First-principles data

compound & symmetry & case & method & remark & theoretical smallest direct gap [eV] & lab value \\
\hline
BeZn2S3 & P3m1 & - & HSE06@PBE & - & 4.010 & - \\
Hf2N2O & I4/mmm & (101) surface, 11.2 Å film & r²SCAN & - & 3.167 & - \\
Ge$_3$H & - & two-dimensional (2D) nanosheet, chlorine replacing the outermost hydrogen & HSE06 & - & 1.004 & - \\
AlB$_3$N$_2$P$_2$ & Cm & (0 1 0) face, thickness t = 7.6 Å & r²SCAN & - & 1.300 & - \\
GeSb2Se2Te2 & R3m & - & rev-vdW-DF2 & doubtful: the gap is so narrow that the bands may be crossed or inverted & 0.097 & - \\
ordered Sn$_{0.75}$Ge$_{0.25}$Se & Cm & two-dimensional (2D) nanosheet, 2-layer slab & LDA & doubtful: the gap is so narrow that the bands may be crossed or inverted & 0.284 & - \\
InGaAl₂Sb₄ & R3m, no. 160 & (112̄0) face, 11.0 Å thick film & PBEsol & - & 0.667 & - \\
Ta$_2$O$_5$ & Cmmm & (0 1 0) face, thickness t = 13.1 Å & optB88-vdW & - & 1.880 & bulk Ta2O5 (Amm2): band gap 4.0 eV (powder, diffuse reflectance) \\
Ga$_3$PAs$_2$ & Imm2 & (1 0 0) face, thickness t = 5.9 Å & HSE06@PBE & - & 1.392 & - \\
GaSb & - & (110)-oriented slab, ~9 Å thick & HSE06@PBE & - & 1.320 & - \\
CaCdF4 & R-3m & - & HSE06@PBE & - & 6.831 & - \\
rhombohedral ZnIn$_2$S$_4$ & - & - & r²SCAN+D4 & - & 0.610 & band gap 2.86 eV (single crystal, optical absorption at room temperature) \\